InNiVBr6 (P312) / SevenNet-l3i5 (machine-learned potential) (remark: not the ground state; doubtful: it relaxed to a cell whose proportions differ from the given one's by over 8%) / shear modulus (Hill average) 9.83 GPa / Young's modulus (Hill average) 24.73 GPa / elastic constant C11 43.33 GPa / elastic constant C12 15.94 GPa / elastic constant C13 8.54 GPa / elastic constant C33 17.90 GPa
WMoIrCu (Pmmm, no. 47) / LDA / energy of formation 0.06 eV/atom
BaYSe₂F (P4/mmm, no. 123) / PBEsol / bulk modulus 60 GPa
gamma titanium monoaluminide, uniaxially strained by -3% along [001] / HISS / volume 15.8 Å³/atom
NaRhSe₂ (R3̄m, no. 166), fixed NaRhS₂ cell / HSE06 / computed band gap 1.64 eV
SrCa3O4 (Pm-3m), +2% biaxial strain in the (001) plane / vdW-DF-C09 / volume 15.0 Å³/atom
Ta₂TiSi₃C₆ (P3m1, no. 156) / PBEsol / energy of formation -0.01 eV/atom
tungsten(VI) sulfide (P6/mmm, no. 191) / PET-MAD-S 1.6 (machine-learned potential) / highest zone-centre vibration of the computed cell 452.8 cm⁻¹
C-type lutetium disilicate, (100) plane strained biaxially by +3%, remaining dimensions unchanged / r2SCAN / energy relative to the unstrained cell 22.81 meV/atom / mean in-plane stress, positive in tension 9.241 GPa
MgCdSi₂P₄ (I4̄, no. 82) / PET-MAD-S 1.6 (machine-learned potential) / energy of formation -0.40 eV/atom
Sr₃Sc₂Li₂O₅Se₂ (I4/mmm, no. 139) / r2SCAN+D3(BJ) / hole mass (harmonic mean over directions) 0.842 m_e
ordered Ga₀.₂₅Al₀.₇₅As (P4̄3m, no. 215) / PBEsol / volume 22.9 Å³/atom
K₂MoBr₆ (R3̄, no. 148) / LDA (remark: doubtful: it includes the strain energy of another functional's geometry) / energy of formation -1.37 eV/atom
Pt2Ge2TeS (P21), at 5 GPa / r2SCAN (remark: without LO-TO splitting) / top optical phonon 317 cm-1
Zr₃AgZn₂ (P4mm, no. 99) / vdW-DF2 / density of states within about 0.2 eV of the Fermi level 0.774 states/eV per atom
NaMg₂AlS₄ (I4̄2m, no. 121), +1.2% biaxial strain parallel to (100) / r2SCAN / static permittivity 6.4
Ba₂ZrSnO₆ (Fm3̄m, no. 225) / DD-RSH-CAM+SOC / computed smallest direct gap 7.333 eV; vs experiment: BaZr0.5Sn0.5O3 (alloy, Pm-3m): band gap = 4.2 eV (UV-vis diffuse reflectance at room temperature)
In₂GaAlS₄ (I4̄, no. 82) / LDA / computed smallest direct gap 1.829 eV
ZrTiSe3S3 (Pm) / rVV10 / bulk modulus 41 GPa
ZnInAsSe (R3m, no. 160) / PBEsol (remark: without LO-TO splitting) / top optical phonon 232 cm-1
gallium monoarsenide (P4₂/mnm, no. 136), +2.4% biaxial strain parallel to (001) / HSE06 / computed band gap 1.00 eV; vs experiment: unstrained GaAs (cubic, F-43m): band gap = 1.35 eV
NiCu₃ (Pmmm, no. 47) / LDA (remark: doubtful: it includes the strain energy of another functional's geometry) / energy relative to the I4/mmm structure -0.59 meV/atom
Mg3CuAl3Ge2 (P-62m) / r2SCAN / density of states within about 0.2 eV of the Fermi level 0.276 states/eV per atom
Mg₂Hf₂AsP₃ (Pm, no. 6), 3 GPa / r2SCAN / density of states within about 0.2 eV of the Fermi level 0.136 states/eV per atom
BGaAl₃As₅ (Imm2, no. 44) / SevenNet-0 (machine-learned potential) (remark: without LO-TO splitting) / top optical phonon 592 cm-1
Cu₂InAlSe₄ (I4̄, no. 82), (001) plane strained biaxially by +1.5%, remaining dimensions unchanged / TASK / computed smallest direct gap 1.097 eV
cadmium monoxide (Fm3̄m, no. 225), +1.6% biaxial strain parallel to (001) / TM / density of states within about 0.2 eV of the Fermi level 0.197 states/eV per atom / mean Fermi velocity 2.169 10⁵ m/s / energy relative to the unstrained cell 4.506 meV/atom / mean in-plane stress, positive in tension 3.451 GPa
Ag₂Ga₂S₃Te (C2, no. 5), -3% biaxial strain parallel to (001) / PBEsol / volume 22.3 Å³/atom
V3N (P6322), on the lattice of W3N / HSE06 / lowest optical phonon at the zone centre (negative if imaginary) -129.0 cm⁻¹
Li₂Ba₂ZrS₅ (C2/m, no. 12), -1% biaxial strain parallel to (001) / r2SCAN (remark: without LO-TO splitting) / top optical phonon 462 cm-1
RbHgScF6 (P312) / PBEsol / elastic constant C33 21.96 GPa / elastic constant C44 10.14 GPa / Poisson's ratio (Hill average) 0.341 / longitudinal speed of sound in a polycrystal 2.993 km/s / transverse speed of sound in a polycrystal 1.471 km/s / elastic Debye temperature 183.7 K
HfZrMoN₃ (P6̄m2, no. 187) / r2SCAN / energy of formation -1.24 eV/atom